Relaxed structures from a DFT study of interstitial Al in C (Fd-3m)

They can include metastable forms and reference structures, such as a clean host or a free molecule. Learned potentials proposed many of the starting structures, and made any amorphous part.

A periodic cell (AlC128, charge +1), relaxed in r2SCAN with forces of up to 0.34 eV/Å left:
129
Lattice="7.1195 -7.1195 0 7.1195 0 7.1195 0 -7.1195 7.1195" pbc="T T T"
C 6.672 -5.784 1.34
C 4.887 -4 1.34
C 3.124 -2.221 1.329
C 1.339 -0.435 1.334
C 7.57 -8.444 2.222
C 5.783 -6.677 2.23
C 4 -4.896 2.234
C 2.231 -3.108 2.225
C 6.681 -7.558 3.116
C 4.897 -5.786 3.118
C 8.462 -5.786 3.137
C 3.119 -4.003 3.117
C 6.678 -4.009 3.117
C 1.357 -2.209 3.109
C 4.903 -2.241 3.103
C 3.122 -0.477 3.068
C 7.599 -10.21 3.991
C 5.794 -8.446 3.999
C 9.355 -8.449 4.002
C 4.008 -6.678 4.005
C 7.566 -6.678 4.012
C 2.233 -4.896 4.004
C 5.786 -4.899 4.005
C 4.01 -3.12 4.002
C 4.919 -0.526 4.847
C 6.708 -9.32 4.892
C 4.901 -7.565 4.892
C 8.448 -7.581 4.901
C 3.122 -5.787 4.893
C 6.674 -5.786 4.898
C 1.352 -3.998 4.887
C 4.899 -4.009 4.893
C 8.424 -3.979 4.909
C 3.118 -2.23 4.888
C 6.686 -2.236 4.891
C 9.967 -5.675 5.162
C 7.584 -12.006 5.785
C 5.826 -10.209 5.756
C 9.35 -10.236 5.783
C 4.012 -8.458 5.78
C 7.572 -8.457 5.778
C 11.115 -8.467 5.778
C 2.231 -6.676 5.782
C 5.787 -6.679 5.782
C 9.268 -6.731 5.833
C 4.008 -4.897 5.782
C 7.545 -4.894 5.799
C 5.783 -3.116 5.782
C 10.751 -4.998 6.101
C 6.671 -11.129 6.664
C 4.902 -9.354 6.657
C 8.456 -9.356 6.675
C 3.122 -7.566 6.669
C 6.677 -7.574 6.669
C 10.218 -7.589 6.689
C 1.345 -5.785 6.673
C 4.899 -5.788 6.668
C 8.406 -5.799 6.718
C 3.12 -4.008 6.672
C 6.668 -4 6.677
C 4.895 -2.225 6.67
C 8.447 -2.205 6.676
C 6.682 -0.446 6.685
C 11.932 -5.807 6.801
C 10.16 -3.929 6.768
C 5.789 -8.472 7.546
C 7.566 -13.785 7.567
C 5.765 -12.01 7.576
C 9.348 -12.017 7.563
C 4 -10.215 7.575
C 7.566 -10.248 7.564
C 11.125 -10.236 7.56
C 9.341 -8.478 7.575
C 12.897 -8.451 7.565
C 2.226 -8.444 7.563
C 4.01 -6.68 7.554
C 7.55 -6.685 7.572
C 11.097 -6.718 7.623
C 5.786 -4.896 7.557
C 9.291 -4.879 7.624
C 7.561 -3.106 7.563
C 6.679 -9.358 8.448
C 4.908 -7.583 8.425
C 3.119 -5.789 8.444
C 6.695 -5.788 8.433
C 4.903 -3.999 8.44
C 6.68 -2.21 8.442
C 8.46 -11.135 8.46
C 10.238 -9.359 8.463
C 8.456 -7.576 8.458
C 12.007 -7.579 8.474
C 10.213 -5.789 8.488
C 8.444 -3.995 8.472
C 9.349 -13.789 9.345
C 11.131 -12.02 9.319
C 5.787 -10.245 9.341
C 12.916 -10.213 9.316
C 4.007 -8.479 9.313
C 7.577 -8.473 9.339
C 11.127 -8.458 9.345
C 5.832 -6.696 9.283
C 7.589 -4.889 9.32
C 7.569 -12.019 9.353
C 9.352 -10.255 9.357
C 9.34 -6.685 9.357
C 4.958 -5.818 10.089
C 8.464 -9.358 10.239
C 12.02 -9.322 10.21
C 6.696 -7.581 10.22
C 10.239 -7.572 10.24
C 8.466 -5.785 10.23
C 6.754 -3.964 10.162
C 10.254 -11.145 10.261
C 4.104 -6.841 10.937
C 13.056 -11.919 10.993
C 7.559 -10.233 11.131
C 11.16 -10.211 11.1
C 5.818 -8.495 11.111
C 9.354 -8.467 11.127
C 7.587 -6.688 11.111
C 9.301 -11.992 11.182
C 12.181 -10.966 11.874
Al 11.788 -12.693 11.975
C 10.249 -9.351 12.02
C 8.467 -7.571 12.013
C 6.747 -5.771 11.989
C 12.923 -13.831 12.922
C 9.324 -10.21 12.919
C 7.563 -8.451 12.9

A periodic cell (AlC128, charge -1), relaxed in r2SCAN with forces of up to 0.33 eV/Å left:
129
Lattice="7.1195 -7.1195 0 7.1195 0 7.1195 0 -7.1195 7.1195" pbc="T T T"
C 3.099 -2.255 1.306
C 1.312 -0.444 1.327
C 6.69 -5.771 1.361
C 4.902 -3.988 1.357
C 7.545 -8.459 2.221
C 5.788 -6.668 2.234
C 4.005 -4.892 2.232
C 2.208 -3.123 2.224
C 2.965 -0.557 3.003
C 6.674 -7.56 3.12
C 4.898 -5.782 3.121
C 8.464 -5.786 3.131
C 3.11 -4.012 3.114
C 6.684 -4.004 3.123
C 4.906 -2.278 3.068
C 1.312 -2.233 3.118
C 7.579 -10.213 4.005
C 9.293 -8.482 3.985
C 5.788 -8.446 4.012
C 4.005 -6.669 4.011
C 7.566 -6.669 4.011
C 2.226 -4.888 4.013
C 5.787 -4.892 4.01
C 3.998 -3.131 3.991
C 4.718 -0.705 4.601
C 6.691 -9.318 4.909
C 4.898 -7.559 4.898
C 8.464 -7.549 4.894
C 3.116 -5.78 4.9
C 6.677 -5.78 4.9
C 1.36 -3.982 4.912
C 4.894 -4.005 4.893
C 8.442 -3.986 4.897
C 3.082 -2.251 4.884
C 6.677 -2.224 4.886
C 10.155 -5.654 5.026
C 11.091 -8.481 5.712
C 7.638 -11.962 5.838
C 5.799 -10.174 5.837
C 9.347 -10.232 5.784
C 4.005 -8.448 5.788
C 7.58 -8.432 5.789
C 2.226 -6.667 5.792
C 5.786 -6.669 5.787
C 9.345 -6.64 5.805
C 4.006 -4.893 5.786
C 7.559 -4.888 5.793
C 5.782 -3.11 5.779
C 10.257 -7.547 6.65
C 4.889 -2.212 6.648
C 6.702 -11.084 6.715
C 4.902 -9.323 6.692
C 8.472 -9.329 6.68
C 3.11 -7.566 6.668
C 6.683 -7.557 6.676
C 1.36 -5.768 6.698
C 4.893 -5.787 6.674
C 8.442 -5.783 6.694
C 3.12 -4.002 6.678
C 6.665 -4.003 6.678
C 10.22 -3.95 6.73
C 8.435 -2.211 6.671
C 6.688 -0.415 6.7
C 12.063 -5.718 6.781
C 5.79 -8.463 7.548
C 3.997 -6.689 7.549
C 7.579 -13.795 7.587
C 5.799 -11.962 7.625
C 9.347 -12.015 7.568
C 3.998 -10.219 7.581
C 7.586 -10.211 7.589
C 11.131 -10.234 7.565
C 2.208 -8.456 7.557
C 9.365 -8.441 7.561
C 12.894 -8.443 7.554
C 7.565 -6.666 7.573
C 11.137 -6.66 7.574
C 5.782 -4.901 7.57
C 9.33 -4.883 7.586
C 7.549 -3.112 7.568
C 4.905 -7.612 8.402
C 3.081 -5.796 8.429
C 8.472 -11.119 8.47
C 6.686 -9.337 8.463
C 10.248 -9.342 8.457
C 8.467 -7.558 8.456
C 12.018 -7.558 8.459
C 6.677 -5.794 8.456
C 10.235 -5.778 8.464
C 4.889 -4.032 8.468
C 8.436 -4.008 8.469
C 6.654 -2.227 8.454
C 9.292 -13.814 9.317
C 11.091 -12.086 9.318
C 5.79 -10.252 9.336
C 3.974 -8.528 9.272
C 11.128 -8.449 9.349
C 5.801 -6.723 9.278
C 7.58 -12.01 9.366
C 9.366 -10.238 9.359
C 12.894 -10.246 9.357
C 7.581 -8.447 9.351
C 9.345 -6.667 9.354
C 7.548 -4.896 9.363
C 4.717 -6.079 9.975
C 8.467 -9.343 10.242
C 12.018 -9.34 10.241
C 6.682 -7.565 10.234
C 10.238 -7.559 10.24
C 8.45 -5.778 10.247
C 10.257 -11.149 10.254
C 6.689 -3.979 10.266
C 4.045 -7.094 10.704
C 7.566 -10.227 11.134
C 11.137 -10.225 11.139
C 5.801 -8.522 11.076
C 9.345 -8.446 11.132
C 7.56 -6.653 11.147
C 9.345 -11.994 11.16
C 13.073 -11.817 11.299
Al 11.949 -13.1 11.818
C 10.235 -9.336 12.022
C 8.45 -7.553 12.021
C 12.062 -11.019 12.082
C 6.787 -5.681 12.117
C 9.329 -10.213 12.916
C 7.547 -8.436 12.902
C 11.074 -11.906 13.013
C 13.075 -13.619 13.101

A periodic cell (AlC128, charge -2, net moment 1 μB), relaxed in r2SCAN with forces of up to 0.33 eV/Å left:
129
Lattice="7.1195 -7.1195 0 7.1195 0 7.1195 0 -7.1195 7.1195" pbc="T T T"
C 3.099 -2.264 1.297
C 1.313 -0.444 1.324
C 6.692 -5.77 1.362
C 4.903 -3.985 1.358
C 7.546 -8.46 2.22
C 5.79 -6.667 2.235
C 4.005 -4.891 2.231
C 2.207 -3.127 2.221
C 2.971 -0.589 2.971
C 6.677 -7.56 3.12
C 4.898 -5.781 3.121
C 8.473 -5.79 3.131
C 3.109 -4.014 3.115
C 6.685 -4.004 3.12
C 4.904 -2.283 3.068
C 1.313 -2.236 3.116
C 7.578 -10.214 4.003
C 9.298 -8.487 3.976
C 5.79 -8.444 4.013
C 4.006 -6.67 4.01
C 7.572 -6.669 4.011
C 2.224 -4.889 4.014
C 5.788 -4.893 4.009
C 3.999 -3.134 3.991
C 4.714 -0.703 4.599
C 6.692 -9.317 4.909
C 4.898 -7.559 4.899
C 8.473 -7.549 4.889
C 3.116 -5.781 4.899
C 6.679 -5.781 4.899
C 1.364 -3.978 4.913
C 4.893 -4.007 4.892
C 8.443 -3.986 4.895
C 3.087 -2.248 4.886
C 6.671 -2.224 4.881
C 10.157 -5.635 5.043
C 11.097 -8.475 5.714
C 7.651 -11.96 5.839
C 5.799 -10.171 5.841
C 9.35 -10.229 5.783
C 4.005 -8.448 5.788
C 7.584 -8.431 5.787
C 2.224 -6.666 5.791
C 5.789 -6.67 5.787
C 9.35 -6.636 5.803
C 4.007 -4.893 5.787
C 7.56 -4.888 5.792
C 5.78 -3.11 5.778
C 10.26 -7.543 6.65
C 4.889 -2.21 6.649
C 6.705 -11.081 6.718
C 4.903 -9.322 6.694
C 8.476 -9.327 6.68
C 3.109 -7.565 6.666
C 6.685 -7.559 6.676
C 1.363 -5.767 6.702
C 4.893 -5.788 6.673
C 8.443 -5.785 6.694
C 3.121 -4.001 6.679
C 6.663 -4.004 6.677
C 10.22 -3.95 6.729
C 8.431 -2.21 6.668
C 6.682 -0.407 6.695
C 12.071 -5.714 6.783
C 5.788 -8.465 7.548
C 3.999 -6.689 7.547
C 7.578 -13.798 7.584
C 5.799 -11.958 7.629
C 9.35 -12.016 7.571
C 3.997 -10.222 7.577
C 7.588 -10.209 7.59
C 11.133 -10.233 7.566
C 2.207 -8.458 7.552
C 9.368 -8.437 7.562
C 12.895 -8.44 7.552
C 7.563 -6.665 7.573
C 11.142 -6.657 7.574
C 5.78 -4.902 7.571
C 9.329 -4.882 7.587
C 7.547 -3.112 7.568
C 4.904 -7.612 8.397
C 3.087 -5.794 8.432
C 8.475 -11.119 8.472
C 6.687 -9.337 8.462
C 10.249 -9.341 8.458
C 8.465 -7.559 8.456
C 12.018 -7.557 8.46
C 6.671 -5.8 8.457
C 10.235 -5.778 8.463
C 4.888 -4.031 8.47
C 8.431 -4.011 8.47
C 6.652 -2.226 8.454
C 9.298 -13.823 9.313
C 11.098 -12.086 9.325
C 5.788 -10.251 9.335
C 3.966 -8.535 9.264
C 5.785 -6.728 9.271
C 7.584 -12.012 9.368
C 9.368 -10.237 9.362
C 12.894 -10.248 9.359
C 7.578 -8.448 9.352
C 11.129 -8.448 9.351
C 9.341 -6.667 9.354
C 7.539 -4.899 9.364
C 4.713 -6.083 9.979
C 8.465 -9.344 10.241
C 12.019 -9.34 10.242
C 6.673 -7.568 10.232
C 10.236 -7.558 10.241
C 8.444 -5.779 10.248
C 10.26 -11.149 10.256
C 6.682 -3.983 10.274
C 4.019 -7.102 10.698
C 7.563 -10.226 11.135
C 11.141 -10.224 11.142
C 5.786 -8.529 11.071
C 9.342 -8.446 11.132
C 7.55 -6.65 11.149
C 9.35 -11.996 11.163
C 13.082 -11.798 11.334
Al 11.951 -13.123 11.796
C 10.235 -9.335 12.021
C 8.444 -7.551 12.02
C 12.068 -11.016 12.086
C 6.792 -5.668 12.131
C 9.328 -10.212 12.917
C 7.54 -8.436 12.9
C 11.063 -11.907 13.009
C 13.083 -13.583 13.121

A periodic cell (AlC128, charge +2, net moment 1 μB), relaxed in r2SCAN with forces of up to 0.34 eV/Å left:
129
Lattice="7.1195 -7.1195 0 7.1195 0 7.1195 0 -7.1195 7.1195" pbc="T T T"
C 6.675 -5.788 1.343
C 4.888 -4.003 1.347
C 3.12 -2.224 1.331
C 1.34 -0.442 1.332
C 7.57 -8.446 2.22
C 5.782 -6.677 2.231
C 4 -4.899 2.236
C 2.231 -3.112 2.223
C 6.678 -7.559 3.112
C 4.895 -5.787 3.119
C 8.448 -5.786 3.116
C 3.119 -4.004 3.117
C 6.672 -4.009 3.117
C 1.353 -2.213 3.107
C 4.894 -2.234 3.111
C 3.094 -0.468 3.09
C 7.6 -10.206 3.991
C 9.338 -8.459 4.008
C 5.791 -8.443 3.997
C 4.005 -6.678 4.006
C 7.558 -6.677 4.006
C 2.234 -4.895 4.004
C 5.782 -4.898 4.006
C 4.005 -3.12 4.006
C 6.707 -9.314 4.89
C 4.899 -7.565 4.892
C 8.433 -7.582 4.9
C 3.121 -5.787 4.894
C 6.671 -5.787 4.896
C 1.355 -3.995 4.887
C 4.896 -4.009 4.895
C 8.442 -4.001 4.902
C 3.112 -2.235 4.894
C 6.68 -2.235 4.897
C 4.894 -0.526 4.9
C 10.08 -5.817 4.963
C 7.596 -12.003 5.791
C 5.822 -10.195 5.758
C 9.346 -10.236 5.787
C 4.008 -8.458 5.779
C 7.565 -8.454 5.783
C 11.107 -8.481 5.801
C 2.233 -6.679 5.782
C 5.782 -6.678 5.783
C 9.278 -6.725 5.811
C 4.005 -4.897 5.783
C 7.552 -4.898 5.788
C 5.783 -3.12 5.784
C 10.847 -5.019 6.054
C 6.668 -11.128 6.662
C 4.895 -9.351 6.662
C 8.449 -9.353 6.675
C 3.121 -7.569 6.67
C 6.67 -7.571 6.673
C 10.216 -7.589 6.694
C 1.35 -5.787 6.676
C 4.896 -5.787 6.67
C 8.423 -5.793 6.696
C 3.117 -4.008 6.672
C 6.674 -4.005 6.672
C 10.165 -3.988 6.745
C 4.897 -2.235 6.679
C 8.46 -2.225 6.671
C 6.703 -0.47 6.699
C 11.95 -5.82 6.825
C 7.573 -13.79 7.571
C 5.773 -12.01 7.589
C 9.344 -12.013 7.563
C 4.001 -10.235 7.569
C 7.558 -10.243 7.564
C 11.12 -10.237 7.561
C 2.229 -8.452 7.561
C 5.782 -8.466 7.557
C 9.331 -8.473 7.575
C 12.901 -8.461 7.572
C 4.006 -6.678 7.556
C 7.55 -6.684 7.568
C 11.098 -6.724 7.63
C 5.784 -4.894 7.555
C 9.298 -4.892 7.61
C 7.566 -3.112 7.558
C 4.896 -7.574 8.44
C 3.113 -5.786 8.44
C 6.682 -5.782 8.441
C 4.902 -3.994 8.435
C 6.684 -2.213 8.439
C 8.452 -11.129 8.455
C 6.671 -9.352 8.453
C 10.234 -9.352 8.459
C 8.448 -7.571 8.46
C 12.01 -7.583 8.477
C 10.214 -5.793 8.486
C 8.451 -4.002 8.459
C 9.339 -13.788 9.337
C 7.561 -12.016 9.346
C 11.115 -12.001 9.312
C 5.782 -10.239 9.346
C 9.341 -10.242 9.347
C 12.916 -10.205 9.308
C 4.006 -8.463 9.334
C 7.563 -8.464 9.344
C 11.123 -8.454 9.343
C 5.797 -6.686 9.315
C 7.592 -4.888 9.316
C 9.338 -6.684 9.356
C 4.915 -5.766 10.117
C 6.764 -3.947 10.146
C 10.245 -11.125 10.24
C 8.455 -9.352 10.238
C 12.018 -9.314 10.203
C 6.678 -7.569 10.232
C 10.236 -7.57 10.24
C 8.468 -5.783 10.228
C 13.053 -11.864 10.968
C 11.066 -13.873 11.085
C 9.319 -12.008 11.133
C 7.56 -10.239 11.125
C 11.146 -10.197 11.087
C 5.793 -8.478 11.115
C 9.35 -8.465 11.126
C 7.592 -6.687 11.111
C 12.179 -10.923 11.849
Al 11.986 -12.687 12.046
C 10.246 -9.351 12.014
C 8.47 -7.575 12.014
C 6.791 -5.772 11.995
C 9.338 -10.235 12.907
C 7.575 -8.464 12.903
C 12.946 -13.878 12.967

A periodic cell (AlC128, net moment 1 μB), relaxed in r2SCAN with forces of up to 0.48 eV/Å left:
129
Lattice="7.1195 -7.1195 0 7.1195 0 7.1195 0 -7.1195 7.1195" pbc="T T T"
C 6.69 -5.795 1.346
C 4.909 -4.024 1.348
C 3.139 -2.241 1.337
C 1.413 -0.402 1.316
C 7.722 -8.383 2.13
C 4.017 -4.913 2.241
C 2.25 -3.137 2.228
C 5.802 -6.67 2.258
C 4.903 -5.795 3.135
C 8.483 -5.784 3.134
C 3.13 -4.024 3.125
C 6.687 -4.02 3.13
C 1.402 -2.224 3.106
C 4.908 -2.246 3.128
C 3.132 -0.464 3.127
C 6.738 -7.425 3.212
C 7.58 -10.252 4.034
C 9.371 -8.462 4.026
C 4.018 -6.699 4.017
C 7.63 -6.625 4.04
C 2.23 -4.915 4.007
C 5.797 -4.903 4.024
C 4.018 -3.135 4.018
C 5.953 -8.225 4.235
C 8.49 -7.568 4.925
C 4.912 -7.536 4.945
C 3.123 -5.805 4.897
C 6.696 -5.771 4.931
C 10.247 -5.809 4.917
C 1.341 -4.026 4.899
C 4.908 -4.021 4.91
C 8.464 -4.022 4.914
C 3.134 -2.244 4.911
C 6.688 -2.243 4.909
C 4.909 -0.472 4.914
C 6.722 -9.295 4.985
C 7.563 -12.032 5.788
C 9.348 -10.251 5.79
C 5.789 -10.237 5.796
C 4.021 -8.474 5.785
C 7.616 -8.461 5.845
C 11.143 -8.479 5.81
C 2.236 -6.694 5.787
C 5.788 -6.66 5.828
C 9.37 -6.691 5.815
C 4.011 -4.916 5.788
C 7.576 -4.896 5.816
C 5.799 -3.133 5.803
C 6.683 -11.136 6.68
C 4.906 -9.358 6.685
C 8.478 -9.36 6.701
C 3.142 -7.586 6.67
C 6.692 -7.571 6.706
C 10.255 -7.591 6.702
C 1.345 -5.793 6.671
C 4.91 -5.8 6.687
C 8.469 -5.8 6.7
C 12.028 -5.813 6.7
C 3.112 -4.029 6.664
C 6.686 -4.013 6.701
C 10.246 -4.026 6.694
C 4.92 -2.253 6.697
C 8.492 -2.25 6.664
C 6.686 -0.442 6.663
C 7.582 -13.791 7.559
C 5.796 -12.03 7.576
C 9.345 -12.036 7.567
C 4.02 -10.254 7.576
C 7.572 -10.253 7.576
C 11.114 -10.279 7.552
C 2.263 -8.462 7.553
C 5.797 -8.474 7.579
C 9.351 -8.485 7.576
C 12.952 -8.449 7.556
C 4.014 -6.7 7.569
C 7.577 -6.694 7.589
C 11.145 -6.707 7.598
C 5.78 -4.937 7.557
C 9.356 -4.916 7.589
C 7.606 -3.111 7.558
C 6.859 -2.098 8.316
C 10.214 -9.38 8.438
C 4.821 -4.148 8.391
C 8.454 -11.148 8.463
C 6.686 -9.364 8.469
C 4.906 -7.59 8.463
C 8.468 -7.591 8.472
C 12.045 -7.612 8.491
C 3.103 -5.833 8.458
C 6.676 -5.815 8.462
C 10.251 -5.811 8.478
C 8.46 -4.018 8.469
C 11.069 -12.107 9.335
C 11.096 -8.546 9.333
C 7.554 -4.928 9.348
C 9.369 -13.798 9.351
C 7.574 -12.029 9.359
C 12.548 -10.614 9.447
C 5.796 -10.253 9.358
C 9.332 -10.272 9.355
C 4.019 -8.476 9.355
C 7.575 -8.48 9.361
C 5.787 -6.708 9.357
C 9.361 -6.707 9.362
Al 13.464 -9.278 10.039
C 11.738 -9.665 10.104
C 8.464 -9.371 10.248
C 6.684 -7.59 10.246
C 10.258 -7.612 10.247
C 4.881 -5.841 10.248
C 8.461 -5.811 10.243
C 6.597 -4.139 10.246
C 10.186 -11.197 10.264
C 11.13 -13.83 11.144
C 9.335 -12.049 11.144
C 7.572 -10.252 11.141
C 5.795 -8.478 11.138
C 9.358 -8.484 11.138
C 7.571 -6.7 11.135
C 12.887 -12.086 11.172
C 11.046 -10.315 11.17
C 12.006 -11.152 12.042
C 10.239 -9.379 12.033
C 8.469 -7.587 12.017
C 6.675 -5.821 12.034
C 12.917 -13.812 12.917
C 11.134 -12.044 12.935
C 9.36 -10.251 12.915
C 7.582 -8.47 12.909

A periodic cell (AlC128, charge -2, net moment 1 μB), relaxed in r2SCAN with forces of up to 0.53 eV/Å left:
129
Lattice="7.1195 -7.1195 0 7.1195 0 7.1195 0 -7.1195 7.1195" pbc="T T T"
C 6.682 -5.778 1.371
C 4.915 -3.994 1.362
C 3.126 -2.219 1.355
C 1.341 -0.443 1.366
C 5.783 -6.676 2.249
C 4.005 -4.893 2.232
C 2.227 -3.123 2.232
C 7.556 -8.459 2.252
C 6.674 -7.597 3.125
C 8.481 -5.868 3.097
C 4.88 -5.769 3.117
C 3.12 -4.004 3.127
C 1.342 -2.234 3.129
C 4.913 -2.233 3.142
C 3.144 -0.479 3.119
C 6.707 -4.009 3.179
C 7.565 -10.234 4.021
C 5.765 -8.467 4.027
C 9.353 -8.473 4.019
C 3.985 -6.667 4.011
C 7.546 -6.728 3.997
C 2.223 -4.889 4.016
C 5.774 -4.917 4.02
C 4.014 -3.123 4.027
C 6.552 -5.922 4.79
C 10.425 -5.931 4.812
C 6.679 -9.342 4.916
C 4.851 -7.585 4.913
C 8.476 -7.579 4.914
C 3.107 -5.775 4.911
C 1.338 -4 4.912
C 4.902 -4.009 4.926
C 3.126 -2.234 4.915
C 6.653 -2.185 4.923
C 4.936 -0.472 4.906
C 8.761 -4.825 5.109
C 8.315 -3.592 5.126
C 9.513 -6.741 5.745
C 7.569 -12.007 5.806
C 5.794 -10.228 5.805
C 9.343 -10.232 5.807
C 7.564 -8.451 5.813
C 11.143 -8.47 5.811
C 3.996 -8.443 5.801
C 2.221 -6.661 5.807
C 5.715 -6.728 5.763
C 3.995 -4.888 5.806
C 5.765 -3.095 5.834
C 9.031 -5.528 6.321
Al 7.338 -5.343 6.264
C 6.685 -11.118 6.699
C 4.901 -9.336 6.696
C 8.455 -9.34 6.698
C 6.627 -7.598 6.714
C 10.275 -7.592 6.688
C 3.111 -7.55 6.703
C 1.336 -5.775 6.702
C 4.867 -5.778 6.696
C 12.037 -5.774 6.689
C 3.106 -4 6.703
C 10.307 -3.911 6.694
C 4.881 -2.216 6.698
C 6.676 -0.425 6.707
C 6.556 -3.874 6.834
C 8.46 -2.135 6.764
C 9.466 -4.834 7.524
C 7.567 -13.783 7.598
C 5.799 -12.008 7.591
C 9.341 -12.011 7.596
C 4.044 -10.199 7.584
C 7.57 -10.233 7.595
C 11.101 -10.224 7.601
C 5.766 -8.475 7.579
C 2.219 -8.413 7.621
C 9.336 -8.44 7.58
C 12.899 -8.445 7.594
C 3.999 -6.67 7.588
C 7.418 -6.729 7.633
C 11.138 -6.672 7.576
C 5.71 -4.846 7.648
C 7.539 -3.067 7.626
C 8.42 -7.524 8.434
C 10.252 -5.76 8.446
C 8.457 -4.005 8.445
C 8.456 -11.125 8.494
C 6.681 -9.343 8.481
C 10.214 -9.339 8.489
C 4.893 -7.57 8.475
C 12.016 -7.557 8.476
C 3.112 -5.791 8.481
C 6.627 -5.803 8.502
C 4.842 -4.003 8.518
C 6.672 -2.204 8.506
C 9.347 -13.831 9.344
C 9.332 -6.647 9.326
C 7.56 -4.896 9.344
C 7.587 -12.024 9.391
C 11.107 -12.015 9.388
C 5.811 -10.244 9.383
C 9.329 -10.242 9.398
C 12.883 -10.229 9.382
C 4.013 -8.475 9.361
C 7.577 -8.437 9.355
C 11.111 -8.447 9.368
C 5.774 -6.669 9.375
C 10.217 -7.542 10.236
C 4.919 -5.802 10.245
C 8.453 -5.772 10.236
C 6.679 -4.004 10.246
C 10.217 -11.165 10.291
C 11.991 -9.351 10.268
C 8.44 -9.315 10.252
C 6.68 -7.56 10.252
C 11.232 -13.869 11.096
C 9.472 -12.27 11.078
C 12.918 -12.013 11.134
C 9.339 -8.428 11.138
C 7.569 -6.664 11.137
C 7.55 -10.15 11.178
C 11.097 -10.244 11.171
C 5.795 -8.452 11.155
C 12.041 -11.12 12.027
C 8.452 -7.544 12.037
C 6.685 -5.778 12.03
C 10.233 -9.299 12.054
C 12.918 -13.79 12.923
C 11.185 -12.009 12.888
C 7.558 -8.417 12.944
C 9.341 -10.056 13.006

A periodic cell (AlC128, net moment 1 μB), relaxed in r2SCAN with forces of up to 0.54 eV/Å left:
129
Lattice="7.1195 -7.1195 0 7.1195 0 7.1195 0 -7.1195 7.1195" pbc="T T T"
C 6.682 -5.779 1.366
C 4.915 -3.997 1.359
C 3.129 -2.216 1.354
C 1.342 -0.442 1.363
C 7.559 -8.458 2.249
C 5.783 -6.676 2.243
C 4.005 -4.891 2.228
C 2.232 -3.116 2.235
C 6.671 -7.602 3.117
C 8.469 -5.874 3.095
C 4.879 -5.772 3.11
C 3.122 -4.003 3.126
C 1.343 -2.231 3.128
C 4.913 -2.23 3.139
C 3.144 -0.475 3.119
C 6.701 -4.012 3.167
C 7.568 -10.235 4.019
C 5.767 -8.47 4.022
C 9.358 -8.474 4.018
C 3.99 -6.666 4.01
C 7.544 -6.741 3.98
C 2.226 -4.888 4.016
C 5.771 -4.911 4.006
C 4.015 -3.12 4.024
C 6.577 -5.909 4.762
C 10.409 -5.921 4.829
C 6.68 -9.346 4.911
C 4.856 -7.586 4.904
C 8.476 -7.585 4.911
C 3.112 -5.774 4.909
C 1.341 -4.001 4.911
C 4.904 -4.004 4.92
C 3.127 -2.235 4.915
C 6.65 -2.175 4.927
C 4.935 -0.468 4.907
C 8.341 -3.589 5.11
C 8.686 -4.857 5.184
C 9.511 -6.752 5.747
C 7.571 -12.007 5.804
C 5.796 -10.229 5.804
C 9.347 -10.235 5.806
C 7.57 -8.462 5.807
C 11.142 -8.467 5.809
C 4 -8.441 5.805
C 2.225 -6.657 5.807
C 5.723 -6.732 5.758
C 3.998 -4.884 5.802
C 5.763 -3.077 5.825
C 8.987 -5.542 6.345
Al 7.21 -5.412 6.333
C 6.685 -11.12 6.697
C 4.905 -9.336 6.693
C 8.46 -9.346 6.697
C 6.638 -7.61 6.699
C 10.276 -7.596 6.694
C 3.116 -7.545 6.701
C 1.338 -5.774 6.701
C 4.869 -5.776 6.691
C 12.035 -5.776 6.691
C 3.111 -4 6.701
C 10.304 -3.917 6.696
C 4.88 -2.209 6.697
C 6.674 -0.42 6.707
C 6.591 -3.838 6.798
C 8.459 -2.126 6.764
C 9.441 -4.826 7.545
C 7.568 -13.782 7.595
C 5.798 -12.009 7.589
C 9.344 -12.01 7.593
C 4.045 -10.201 7.587
C 7.571 -10.235 7.592
C 11.106 -10.224 7.599
C 5.771 -8.474 7.583
C 9.342 -8.451 7.583
C 2.227 -8.411 7.617
C 12.9 -8.442 7.593
C 4.004 -6.668 7.589
C 7.461 -6.749 7.634
C 11.139 -6.673 7.578
C 5.719 -4.842 7.641
C 7.547 -3.049 7.625
C 10.246 -5.765 8.448
C 8.459 -3.993 8.449
C 8.456 -11.127 8.49
C 6.683 -9.347 8.48
C 10.22 -9.344 8.491
C 4.898 -7.568 8.472
C 12.016 -7.558 8.476
C 8.441 -7.547 8.452
C 3.113 -5.788 8.48
C 6.646 -5.793 8.5
C 4.848 -3.995 8.517
C 6.673 -2.198 8.505
C 9.349 -13.83 9.343
C 9.336 -6.653 9.334
C 7.569 -4.891 9.348
C 7.585 -12.026 9.383
C 11.102 -12.019 9.393
C 5.807 -10.241 9.379
C 9.326 -10.244 9.397
C 12.887 -10.227 9.38
C 4.016 -8.47 9.36
C 7.572 -8.444 9.36
C 11.113 -8.449 9.367
C 5.778 -6.671 9.368
C 10.224 -7.544 10.238
C 4.918 -5.797 10.245
C 8.458 -5.773 10.239
C 6.68 -4 10.245
C 10.2 -11.161 10.305
C 11.991 -9.352 10.265
C 8.448 -9.314 10.257
C 6.683 -7.557 10.252
C 11.222 -13.861 11.099
C 9.416 -12.269 11.109
C 12.919 -12.011 11.133
C 5.797 -8.449 11.149
C 9.341 -8.424 11.14
C 7.57 -6.66 11.137
C 7.545 -10.154 11.165
C 11.097 -10.244 11.173
C 12.039 -11.118 12.027
C 8.454 -7.539 12.037
C 6.686 -5.776 12.031
C 10.235 -9.293 12.05
C 12.917 -13.787 12.922
C 11.18 -12.01 12.892
C 7.558 -8.408 12.944
C 9.358 -10.058 13.015
